First-principles data

Formula & Symmetry & System & Functional & Result & experiment \\
\hline
monoclinic KNi2CoO6 & C2/m, no. 12 & - & Boltzmann equation in r2SCAN+U & κl,avg (300 K, phonon BTE, r2SCAN+U) 35.64 W/m·K; relative contribution of phonon coherences to the lattice thermal conductivity at room temperature (BTE, r2SCAN+U) 1 % & - \\
P2-type sodium cobalt oxide & - & temperature: 300 & Boltzmann equation in r2SCAN+U & κl,avg (300 K, phonon BTE, r2SCAN+U) 40.00 W/m·K; relative contribution of phonon coherences to the lattice thermal conductivity at room temperature (BTE, r2SCAN+U) 0.0 % & NaCoO2 (R-3m): thermal conductivity 37 W/(m K) (in the basal plane, 300 K) \\
trigonal LiCo2AuO4 & P-3m1, no. 164 & temperature: 300 & Boltzmann equation in r2SCAN+U & κl,avg (300 K, phonon BTE, r2SCAN+U) 30.24 W/m·K & - \\